DFT results

GeSiO4 [I41md] by PBEsol → length of lattice vector a 6.117 Å, lattice parameter c 5.591 Å, calculated density 5.230 g cm⁻³, mean nearest-neighbour distance 1.796 Å, shortest interatomic distance 1.773 Å
rhombohedral ordered Cs0.75Rb0.25Br0.5I0.5 [R-3m, rhombohedral], S_I center, 1 out of 8 by PBEsol → length of lattice vector a 5.123 Å, lattice parameter c 51.05 Å, average of the 6 shortest interatomic distances from the doping site 3.618 Å, change in cell volume per atom -1.488 %
monoclinic Sr2Pd2In [C2/c, monoclinic], Ag_Pd center, doped with 8.33% silver by PBE → length of lattice vector a 10.63 Å, b 6.112 Å, lattice parameter c 8.433 Å, average of the 3 shortest interatomic distances from the doping site 2.863 Å, change in cell volume per atom 0.951 %
trigonal ordered W0.5Mo0.5SiC2 [P3m1, trigonal], Ga_Si center (site 1 of 2), 1 out of 8 by r2SCAN → length of lattice vector a 3.118 Å, lattice parameter c 11.03 Å, average of the 4 shortest interatomic distances from the doping site 2.016 Å, change in cell volume per atom 1.043 %
ε-cobalt monosilicide, In_Si center, 1 out of 16 by PBE → length of lattice vector a 4.474 Å, average of the 13 shortest interatomic distances from the doping site 2.654 Å, change in cell volume per atom 3.021 %
cubic hafnium oxysulfide [P213, cubic], Cl_O center, 1 out of 8 by PBEsol → length of lattice vector a 5.735 Å, average of the 3 shortest interatomic distances from the doping site 2.432 Å, change in cell volume per atom 4.706 %
WC-type niobium nitride by PBEsol → length of lattice vector a 2.934 Å, lattice parameter c 2.855 Å, calculated density 8.342 g cm⁻³, mean nearest-neighbour distance 2.215 Å, shortest interatomic distance 2.215 Å [lab value: a = 2.94, c = 2.79 Å (diffraction); NbN (fcc, Fm-3m): density = 8.47 g/cm³]
orthorhombic ordered Si0.5Ge0.5 [Imm2, orthorhombic], Sn_Ge center, 1 out of 16 by PBE → length of lattice vector a 3.985 Å, b 6.893 Å, lattice parameter c 6.903 Å, average of the 4 shortest interatomic distances from the doping site 2.596 Å, change in cell volume per atom 1.457 %
trigonal ordered Sn0.5Si0.5C [P3m1, trigonal] by PBEsol → length of lattice vector a 3.324 Å, lattice parameter c 16.38 Å
monoclinic gallium oxide, Sn_Ga center (4-fold site), doped with 25% tin by r2SCAN → length of lattice vector a 12.73 Å, b 3.074 Å, lattice parameter c 6.204 Å, average of the 4 shortest interatomic distances from the doping site 2.037 Å, change in cell volume per atom 10.14 %
tetragonal NbMoRu2 [P4/mmm, tetragonal], Zr_Nb center, 1 out of 8 by PBEsol → length of lattice vector a 2.865 Å, lattice parameter c 7.322 Å, average of the 12 shortest interatomic distances from the doping site 2.876 Å, change in cell volume per atom 0.774 %
trigonal ZrSnSSe3 [P3m1, trigonal], As_Se center (site 2 of 3), 1-in-12 doping, with -1% equibiaxial strain parallel to (0001) by PBE+D3(BJ) → length of lattice vector a 3.722 Å, lattice parameter c 11.76 Å, average of the 3 shortest interatomic distances from the doping site 2.709 Å, change in cell volume per atom -2.384 %
Heusler TiRu2Al, Cd_Al center, 1 out of 8 by LDA → length of lattice vector a 6.009 Å, average of the 8 shortest interatomic distances from the doping site 2.670 Å, change in cell volume per atom 1.230 %
Ga2AlP3 [C222], Sn substituting for Ga (site 1 of 3), 1 in 8 by PBE → length of lattice vector a 5.570 Å, b 16.54 Å, lattice parameter c 5.572 Å, average of the 4 shortest interatomic distances from the doping site 2.569 Å, change in cell volume per atom 2.538 %
B2 cobalt aluminide [Pm-3m, cubic], Ru_Co center, doped with 12.5% ruthenium by PBE → length of lattice vector a 2.876 Å, average of the 8 shortest interatomic distances from the doping site 2.508 Å, change in cell volume per atom 2.553 %
NiAs-type PtSn [P63/mmc] by PBEsol → length of lattice vector a 4.117 Å, lattice parameter c 5.444 Å, calculated density 13.04 g cm⁻³, mean nearest-neighbour distance 2.731 Å, shortest interatomic distance 2.722 Å [lab value: a = 4.111, c = 5.439 Å (NiAs type (B8), X-ray diffraction), density = 13.18 g/cm³ (niggliite, nickeline group)]
monoclinic ordered W0.5Mo0.5Te2 [Cm, monoclinic] by r2SCAN+D3(BJ) → length of lattice vector a 14.30 Å, b 3.542 Å, lattice parameter c 6.136 Å, calculated density 8.530 g cm⁻³, mean nearest-neighbour distance 2.719 Å, lattice angle β of the conventional cell 98.24 deg
HfZrTi2N4 [I4/mmm], Pb substituting for Hf, 1 in 4 by PBEsol → length of lattice vector a 4.441 Å, lattice parameter c 8.828 Å, average of the 6 shortest interatomic distances from the doping site 2.305 Å, change in cell volume per atom 2.888 %
Li2AgAl [F-43m], Pb substituting for Al, 1 in 8 by PBEsol → length of lattice vector a 6.279 Å, average of the 8 shortest interatomic distances from the doping site 2.820 Å, change in cell volume per atom 2.628 %
tetragonal manganese(II,III) oxide [I41/amd, tetragonal] by PBE (remark: not the ground state) → length of lattice vector a 5.814 Å, lattice parameter c 9.635 Å [lab value: a = 5.76, c = 9.41 Å (hausmannite)]
tetragonal TaSiAs [P4/nmm, tetragonal] by r2SCAN → length of lattice vector a 3.504 Å, lattice parameter c 7.871 Å [lab value: a = 3.499, c = 7.857 Å (diffraction)]
monoclinic ordered Sb2Se1.5Te1.5 [Pm, monoclinic] by PBE+D3(BJ) → length of lattice vector a 7.191 Å, b 4.147 Å, lattice parameter c 9.973 Å, lattice angle β of the conventional cell 103.8 deg
KO3Cl phase II [R3m, rhombohedral], Sr_K center, 1 out of 7 by PBEsol → length of lattice vector a 5.663 Å, lattice parameter c 8.467 Å, average of the 9 shortest interatomic distances from the doping site 2.697 Å, change in cell volume per atom -3.269 %
trigonal Al2GaN3 [P3m1, trigonal] by r2SCAN → length of lattice vector a 3.131 Å, lattice parameter c 15.17 Å
Cd2AsBr [R3m], Cu substituting for Cd (3-fold site), 1 in 14 by LDA → length of lattice vector a 4.316 Å, lattice parameter c 21.07 Å, average of the 3 shortest interatomic distances from the doping site 2.270 Å, change in cell volume per atom -2.679 %
triclinic ordered Ge0.7Si0.3 [P1, triclinic] by PBE → length of lattice vector a 4.008 Å, b 4.008 Å, lattice parameter c 16.54 Å
Mg3Zn2O5 [C2/m] by PBEsol → length of lattice vector a 9.941 Å, b 2.998 Å, lattice parameter c 7.328 Å
monoclinic ordered Ge0.75Si0.25 [Cm, monoclinic] by LDA → length of lattice vector a 6.807 Å, b 3.930 Å, lattice parameter c 6.806 Å, calculated density 4.759 g cm⁻³, mean nearest-neighbour distance 2.393 Å, avg. distance from Si to its 4 NNs 2.392 Å
rutile vanadium dioxide [P42/mnm, tetragonal] by r2SCAN → length of lattice vector a 4.544 Å, lattice parameter c 2.837 Å, calculated density 4.702 g cm⁻³, mean nearest-neighbour distance 1.914 Å, shortest interatomic distance 1.914 Å [lab value: a = 4.556, c = 2.86 Å (rutile, high-temperature form), density = 4.65 g/cm³ (C4 (rutile type))]
tetragonal W4Ag [I4/mmm, tetragonal], In_Ag center, 1 out of 5 by PBEsol → length of lattice vector a 3.224 Å, lattice parameter c 15.50 Å, average of the 14 shortest interatomic distances from the doping site 2.986 Å, change in cell volume per atom 0.834 %
hexagonal Ba2PtAuAs2 [P-6m2, hexagonal] by PBE → length of lattice vector a 4.460 Å, lattice parameter c 9.516 Å, calculated density 8.273 g cm⁻³, mean nearest-neighbour distance 2.864 Å, shortest interatomic distance 2.575 Å
trigonal TaWMoN3 [P3m1, trigonal] by PBE → length of lattice vector a 2.906 Å, lattice parameter c 8.633 Å